Simulation summary

Task: estimate the DFT-LDA result for monoclinic Cu₂MgO₄ (space group P2/c, no. 13).
Answer: calculated energy band gap 0.00 eV

Q: What does HSE06 hybrid DFT give for trigonal Mn₂TlAsTe (space group P3m1, no. 156)?
A: The calculated energy band gap is 0.84 eV.

Q: What does r2SCAN meta-GGA give for orthorhombic TiRuAs (space group Pnma, no. 62)?
A: The mass density is 8.29 g/cm³, the energy above the lowest-energy combination of other phases is 16 meV per atom, the cohesive energy is 5.39 eV/atom and the density of states at the Fermi level is 0.75 per eV per atom.

Task: estimate the HSE06 hybrid DFT result for LiCN (space group Pmmn).
Answer: ΔHf -0.20 eV/atom
Experimentally, LiCN (Pnma) has a formation enthalpy of -121 kJ/mol.

Q: What does HSE06 hybrid DFT give for monoclinic CaFe₂PtO₆ (space group C2/c, no. 15)?
A: The ΔHf is -1.66 eV/atom.

Q: What does r2SCAN meta-GGA give for CsAuTe (space group Cmcm)?
A: The mass density is 5.85 g/cm³ and the cohesive energy is 2.93 eV/atom.

Task: estimate the r2SCAN+rVV10 result for CsNi8Bi8 (space group P4/m) (remark: the magnetic order is undecided).
Answer: largest atomic magnetic moment 0.43 Bohr magnetons, saturation magnetic polarisation Js 0.00 T, unsigned degree of spin polarisation at EF 0.0 % and ferromagnetic stabilization energy relative to the lowest competing magnetic order -2 meV per magnetic atom

Task: estimate the r2SCAN+rVV10 result for B2 KI.
Answer: magnetic moment 0.00 Bohr magnetons per atom

Q: What does PBE0 give for trigonal PbLuAgF₆ (space group P-3, no. 147)?
A: The calculated minimum direct band gap is 6.18 eV, the calculated band gap including spin-orbit coupling is 5.83 eV, the mass density is 7.98 g/cm³ and the energy above the lowest-energy combination of other phases is 6 meV per atom.

Q: What does r2SCAN meta-GGA give for tetragonal Yb₂NiH₆ (space group I4/mmm, no. 139)?
A: The ΔHf is -0.54 eV/atom.

Q: What does DFT (PBE) give for CeV2B6 (space group Immm) (no spin)?
A: The mass density is 5.81 g/cm³, the cohesive energy is 6.56 eV/atom and the density of states at the Fermi level is 0.76 per eV per atom.

Q: What does DFT (PBE) give for tetragonal BaAuP (space group I4₁md, no. 109)?
A: The mass density is 7.80 g/cm³, the energy above the lowest-energy combination of other phases is 35 meV per atom, the cohesive energy is 3.69 eV/atom and the density of states at the Fermi level is 0.02 per eV per atom.

Q: What does r2SCAN+U give for cubic Cs₂NiSnF₆ (space group Fm-3m, no. 225)?
A: The mass density is 5.29 g/cm³ and the energy above the lowest-energy combination of other phases is 116 meV per atom.

Task: estimate the r2SCAN+U result for monoclinic CoFeO(PO₄) (space group C2/c, no. 15).
Answer: largest altermagnetic band splitting 0.47 eV and mean altermagnetic spin-splitting energy ⟨ΔE⟩ 0.093 eV

Q: What does r2SCAN linear response, mean field give for tetragonal RbFeF₄ (space group P4/mmm, no. 123) (transition: Néel)?
A: The Néel temperature in the mean-field approximation (linear response) is 538 K.

Q: What does r2SCAN meta-GGA give for trigonal Mg₃O(CN₂)₂ (space group P-3m1, no. 164)?
A: The mass density is 2.71 g/cm³, the energy above the lowest-energy combination of other phases is 29 meV per atom and the cohesive energy is 5.40 eV/atom.

Q: What does r2SCAN meta-GGA give for monoclinic LiMnO(PO₄) (space group C2/c, no. 15)?
A: The largest atomic magnetic moment is 2.35 Bohr magnetons, the saturation magnetic polarisation Js is 0.00 T and the ferromagnetic stabilization energy relative to the lowest competing magnetic order is -27 meV per magnetic atom.

Q: What does HSE06 hybrid DFT give for CsTiBO4 (space group F-43m)?
A: The ΔHf is -2.69 eV/atom.

Q: What does r2SCAN meta-GGA give for orthorhombic Sr(OCN)₂ (space group Fdd2, no. 43)?
A: The magnetic moment is 0.00 Bohr magnetons per atom.

Q: What does r2SCAN meta-GGA give for orthorhombic KVN₂ (space group Cmce, no. 64)?
A: The atomic volume is 17.1 Å³/atom.

Q: What does DFT (PBE) give for rhombohedral CrGeS₃ (space group R-3, no. 148)?
A: The largest atomic magnetic moment is 2.63 Bohr magnetons, the saturation magnetic polarisation Js is 0.00 T and the ferromagnetic stabilization energy relative to the lowest competing magnetic order is -27 meV per magnetic atom.

Q: What does r2SCAN meta-GGA give for hexagonal CaGaGe (space group P6₃/mmc, no. 194)?
A: The atomic volume is 22.1 Å³/atom.
In experiments on it, the volume is 22.31 Å³/atom (diffraction).

Q: What does r2SCAN meta-GGA give for monoclinic CsAs₂F₇ (space group P2/c, no. 13)?
A: The mass density is 3.73 g/cm³, the energy above the lowest-energy combination of other phases is 15 meV per atom and the cohesive energy is 3.71 eV/atom.

Q: What does r2SCAN+U give for tetragonal Ba₂CeMoO₆ (space group P4/mnc, no. 128)?
A: The ΔHf is -3.05 eV/atom.